With LAK, we obtain for Ta2WMo (P4/mmm) a mean atomic volume of 17.4 A^3/atom.
Calculations on V₄Nb₃ (I4/mmm) with PET-OMat-S (machine-learned potential) yield a mean atomic volume of 15.6 A^3/atom.
Calculations on ordered SiSe₁.₅S₀.₅ (P2₁) with HSE06+D3 yield a mean atomic volume of 26.7 A^3/atom.
Calculations on Pt₂RhCu₅ (I4/mmm) with HSE06 yield a mean atomic volume of 13.1 A^3/atom.
Calculations on palladium monoselenide (P4₂/mmc) (at a pressure of 6 GPa) with HSE06 yield a mean atomic volume of 20.5 A^3/atom. Experiment gives PdSe (P42/mbc) at ambient pressure a volume of 19.50 Å³/atom (153 K, diffraction).
With r²SCAN, we obtain for Ti₃MoRu₄ (Pmmm) a mean atomic volume of 14.5 A^3/atom.
Calculations on caesium silver bismuth bromide double perovskite (at a pressure of 4 GPa) with LDA yield a mean atomic volume of 30.7 A^3/atom.
With r²SCAN, we obtain for Cu₂InAlO₄ (P2/m) a mean atomic volume of 11.7 A^3/atom.
With MACE-MPA-0 (machine-learned potential), we obtain for Fe4Pt5 (I4/mmm) a mean atomic volume of 14.4 A^3/atom.
With PBEsol, we obtain for InGaAlSb₃ (Pmm2) a mean atomic volume of 30.6 A^3/atom.
With r²SCAN, we obtain for hexagonal magnesium boronitride (biaxially strained by +1.5% in the (0001) plane) a mean atomic volume of 12.7 A^3/atom. Measurements on unstrained Mg3BN3 (P63/mmc) find a volume of 12.46 Å³/atom (diffraction).
Calculations on LiCa2NS (P4/mmm) with WC yield a mean atomic volume of 17.4 A^3/atom.
With PBEsol, we obtain for In₂GaAl₂As₅ (I4̄m2) a mean atomic volume of 24.8 A^3/atom.
Calculations on Pt₄Mg₃In₅ (P4̄3m) with OFR2 yield a mean atomic volume of 20.9 A^3/atom.
Calculations on Hf₂SnS₆ (P3̄m1) (at a pressure of 1 GPa) with LDA yield a mean atomic volume of 20.6 A^3/atom.
With PET-OMat-S (machine-learned potential), we obtain for V₂Ni (Fmmm) (biaxially strained by -1% in the (010) plane) a mean atomic volume of 12.3 A^3/atom.